At the r²SCAN+rVV10 level, Pd1 Pt3 Si2 [Cm, No. 8] shows a density of states within about 0.2 eV of the Fermi level of 0.446 states/eV per atom.

At the DFT (PBEsol) level, cubic pyrochlore calcium pyrotantalate shows a volume of 13 Å³ per atom. In experiments on it, the volume is 12.67 Å³/atom (diffraction).

According to rev-vdW-DF2, Ag2 Ga1 In1 S1 Se3 [P1, No. 1] (remark: doubtful: it includes the strain energy of another functional's geometry) has a formation energy of -0.4 eV per atom.

According to hybrid DFT (HSE06), Au3 Bi2 K1 Rb2 [R-3m, No. 166] (at 1 GPa) (remark: without LO-TO splitting) has a highest zone-center phonon frequency of 161 cm⁻¹.

At the DFT (PBEsol) level, Ag3As11 [Cm] (+2% biaxial strain in the (001) plane, other dimensions held) shows an energy relative to the unstrained cell of 5.684 meV/atom.

According to DFT (PBEsol), Hf2 N1 Se1 [P63/mmc, No. 194] has a volume of 15 Å³ per atom.

According to SevenNet-l3i5 (machine-learned potential), Ag1 Cu1 Hf1 [I4mm, No. 107] has a formation energy of -0.1 eV per atom.

At the HSE12s level, Al3 B1 P1 Sb3 [R3m, No. 160] shows a volume of 25 Å³ per atom.

At the MACE-MPA-0 (machine-learned potential) level, Al5 Nb3 [Pmmm, No. 47] shows a volume of 16 Å³ per atom.

According to r²SCAN+D4, Cl1 Cs1 O2 [Cmcm, No. 63] (remark: without LO-TO splitting) has a highest zone-center phonon frequency of 832 cm⁻¹.

At the DFT (r2SCAN) level, Sr2AuO2Cl [R-3m] shows a mean electron effective mass of 0.64 electron masses.

According to hybrid DFT (HSE06), Mo1 O6 Ra2 Y1 [Fm-3m, No. 225] has a Poisson's ratio (Hill average) of 0.279, a longitudinal speed of sound in a polycrystal of 5.585 km/s, a transverse speed of sound in a polycrystal of 3.092 km/s and an elastic Debye temperature of 415.6 K.

At the DFT (r2SCAN) level, rock-salt tantalum carbide [Fm-3m, No. 225] (+4.5% uniaxial strain along [110], other dimensions held) shows a density of states within about 0.2 eV of the Fermi level of 0.316 states/eV per atom, a mean Fermi velocity of 9.517 10⁵ m/s, a Drude plasma energy (mean over directions) of 8.161 eV, a resistivity times mean free path, ρλ (mean over directions) of 7.231 10⁻¹⁶ Ω m², an energy relative to the unstrained cell of 38.48 meV/atom and a uniaxial stress, positive in tension of 23.86 GPa. Measurements on unstrained TaC (Fm-3m) find a plasma energy of 7.9 eV (fit to optical phase data).

At the RS-DDH level, Al3 Cu3 Se8 Si1 [P-4, No. 81] shows a theoretical band gap of 2.6 eV.

At the MS0 level, Br6 Pb1 Sr1 Tl2 [R3, No. 146] (remark: doubtful: it includes the strain energy of another functional's geometry) shows a formation energy of -1.4 eV per atom.

According to DFT-LDA, HfS2 (hafnium disulfide) [P63mc, No. 186] has a lowest optical phonon at the zone centre (negative if imaginary) of 18.01 cm⁻¹.